Computed values

hexagonal CaBe3O4 (P-62c, No. 190)
functional: r2SCAN
computed band-gap energy: 4.44 eV

orthorhombic ScIrS3 (Pnma, No. 62)
functional: DD-r2SCANH with spin-orbit coupling
computed band-gap energy: 1.38 eV

monoclinic MgH2SO4F2 (P2_1/c, No. 14)
functional: DD-r2SCANH
computed band-gap energy: 12.02 eV

monoclinic Rb2AuBr4 (P2/m, No. 10)
functional: HSE06
computed band-gap energy: 0.65 eV

orthorhombic Ag2Se (Pbcm, No. 57)
functional: HSE06
computed band-gap energy: 1.34 eV
experiment: Ag2Se (P212121): band gap 0.2 eV (polycrystal)

rhombohedral Sb2PoTe2 (R-3m, No. 166)
functional: HSE06
computed band-gap energy: 0.13 eV

tetragonal NaAlH4 (I4_1/a, No. 88)
functional: HSE06
computed band-gap energy: 5.82 eV

trigonal Ag2PbS2 (P-3m1, No. 164)
functional: HSE06
computed band-gap energy: 1.10 eV

orthorhombic CaNiO2Cl (Cmcm, No. 63)
functional: r2SCAN+U
computed band-gap energy: 1.59 eV

hexagonal Th3MgRh2Pb3 (P6_3mc, No. 186), non-spin-polarized
functional: r2SCAN
computed band-gap energy: 0.00 eV

orthorhombic InVO4
functional: PBEsol
computed band-gap energy: 3.13 eV

rhombohedral Li3Ir3SnC (R3, No. 146)
functional: r2SCAN
computed band-gap energy: 0.00 eV